Simulation summary

At the PET-OMat-S (machine-learned potential) level, Pb₃Ru₄Si (R3, rhombohedral) (remark: without LO-TO splitting) shows a highest zone-center phonon frequency of 369 cm⁻¹.

At the PBE+D3(BJ) level, S₃SeSnW (Pm, monoclinic) shows a formation energy of -0.36 eV per atom.

At the PW91 level, ordered Cd₀.₅Zn₀.₅S₀.₅Se₀.₅ (P3m1, trigonal) shows a volume of 25.2 Å³ per atom.

At the SCAN level, ordered Cd₀.₅Mg₀.₂₅Zn₀.₂₅Te (P222₁, orthorhombic) shows a computed smallest direct gap of 1.578 eV.

According to PBE, CaNi₅ (P6/mmm, hexagonal) has a volume of 13.9 Å³ per atom.

According to MEAM (force field), L10 NiPt (P4/mmm, tetragonal) (at 16 GPa) (remark: without LO-TO splitting) has a highest zone-center phonon frequency of 279 cm⁻¹.

According to r2SCAN, BaO₉Sr₂Ti₃ (Cmmm, orthorhombic) (remark: doubtful) has a hole mass (harmonic mean over directions) of 1.169 m_e.

According to PBE, ordered Ta₀.₅Nb₀.₅As₀.₃₇₅P₀.₆₂₅ (Pm, monoclinic) ([100] axis strained uniaxially by +0.8%) has a density of states within about 0.4 eV of the Fermi level of 0.237 states/eV per atom, an energy relative to the unstrained cell of 0.718 meV/atom and a uniaxial stress, positive in tension of 1.859 GPa.

According to PET-OMAD-S (machine-learned potential), S₄SnSr₂ (Ama2, orthorhombic) ([100] axis strained uniaxially by +2%) has a volume of 26.4 Å³ per atom. In the lab, unstrained S4SnSr2 (Ama2) shows a volume of 26.61 Å³/atom (diffraction).

At the LDA level, CdO₆Zn₅ (Cm, monoclinic) (+2.4% isotropic strain within the (100) plane) shows a mean in-plane stress, positive in tension of 5.298 GPa.

At the PBEsol level, GeSiN2O (P21) (+2.4% biaxial strain in the (001) plane) shows a mean electron effective mass of 0.41 electron masses.

At the LDA level, cubic CsI₃Sn shows a bulk modulus of 25 GPa.

At the r2SCAN level, HfSe₂ (P2₁/c, monoclinic) (-2% isotropic strain within the (100) plane) (remark: without LO-TO splitting) shows a highest zone-center phonon frequency of 252 cm⁻¹.

At the LDA level, ordered ScGa₀.₅Al₀.₅Se₃ (R3, rhombohedral) shows a volume of 22.1 Å³ per atom.

According to MACE-MPA-0 (machine-learned potential), WTiV2Si4 (Pmm2) (remark: doubtful: it relaxed to a cell whose proportions differ from the given one's by over 8%; without LO-TO splitting) has a highest zone-center phonon frequency of 303 cm⁻¹.

At the LDA level, AlGaO₃ (R3c, rhombohedral) shows a computed smallest direct gap of 3.999 eV. When AlGaO3 (alloy, R-3c) is measured, the band gap is 6.45 eV (film, XPS energy-loss onset).

According to PET-OMat-S (machine-learned potential), Ge3Si3N8 (P-6) (-2% biaxial strain in the (0001) plane) has an energy relative to the unstrained cell of 13.18 meV/atom and a mean in-plane stress, positive in tension of -9.177 GPa.

At the LAK level, SnZr2CGe2 (I-4m2) shows a volume of 24.8 Å³ per atom.

At the PBE level, CoNiRu₂ (P4/mmm, tetragonal) (remark: without LO-TO splitting) shows a highest zone-center phonon frequency of 233 cm⁻¹.

At the PBE level, Hf2Ge2TeO (P4mm) shows a density of states within about 0.2 eV of the Fermi level of 0.153 states/eV per atom.

At the PBEsol level, V3PdCu3Mg (P4mm) (-2.4% biaxial strain in the (001) plane) shows a lattice constant a of 3.675 Å, a lattice constant c of 7.700 Å, a density of 7.569 g/cm³, a mean distance to the nearest neighbour of 2.574 Å, a shortest distance from Mg to its first shell of neighbours of 2.576 Å and a longest distance from Mg to its first shell of neighbours of 2.807 Å.

According to PBEsol, Mn₂O₆SrZr (P4/mmm, tetragonal) (at 12 GPa) has a net magnetic moment of 0.46 μB per atom.

At the WC level, ordered Cd₀.₅Zn₀.₅S (P6₃mc, hexagonal) shows a volume of 21.8 Å³ per atom.

At the PBEsol level, CrRu₃Si₄ (R3, rhombohedral) shows a formation energy of -0.61 eV per atom.

According to r2SCAN, AgIn (P3̄m1, trigonal) (ε_biax = +3% in the (0001) plane, all other strains zero) (remark: doubtful: the k-mesh, or the interpolation on it, may be too coarse) has a density of states within about 0.2 eV of the Fermi level of 0.368 states/eV per atom and a mean Fermi velocity of 9.579 10⁵ m/s.

At the PBEsol level, MoO₆Se (P4/mmm, tetragonal) shows a computed band gap of 0.00 eV.

According to PBEsol, ordered MgSe₀.₈Te₀.₂ (I4̄m2, tetragonal) has a volume of 27.5 Å³ per atom.

At the HSE06 level, In2O3 (C2/m) shows a computed band gap of 2.50 eV. In experiments on In2O3 (Ia-3), the band gap is 2.6 eV.

At the PBEsol level, AuBSi (P6₃/mmc, hexagonal) (using the AgBSi cell parameters) shows a mean distance to the nearest neighbour of 2.264 Å and a mean distance from the Au site to its 12 nearest neighbours of 2.832 Å.

At the PET-OMAD-S (machine-learned potential) level, CdZnSe2 (P3m1) shows a volume of 25.2 Å³ per atom.

At the PBE level, BiHf₂KO₆ (P4/mmm, tetragonal) shows a computed smallest direct gap of 2.805 eV.

According to PBE, ordered Hf₀.₂₅Zr₀.₇₅S₂ (I4̄2m, tetragonal) has a volume of 20.9 Å³ per atom.